Simulation summary

CaFeIrSi2 (I-4m2), (001) face, non-spin-polarized
functional: r2SCAN
surface energy: 1.27 J/m2

ThOs2B2 (Fddd), (111) surface
functional: RPBE
remark: on (111), nearest to B and Os
energy of N2's fragments side by side in RPBE: -0.99 eV

CdZnSeS (P3m1)
functional: r2SCAN+rVV10
density: 5.06 g/cm³
energy above competing phases: 40 meV/atom
cohesive energy: 3.01 eV/atom

Li3VO4 (Pmn21)
functional: r2SCAN
net magnetic moment: 0.00 μB/atom

Cs3Li2Y5O10 (R3m)
functional: r2SCAN
formation energy: -2.96 eV/atom

Th3Sb (Pm-3m), (111) face
functional: PBE
work function: 3.44 eV

CaAuAs (P63/mmc)
functional: PBE
volume: 22.9 Å³/atom

AgTaO3 (R-3c)
functional: r2SCAN
volume: 12.1 Å³/atom
measured: AgTaO3 (R3c): volume 12.10 Å³/atom (diffraction)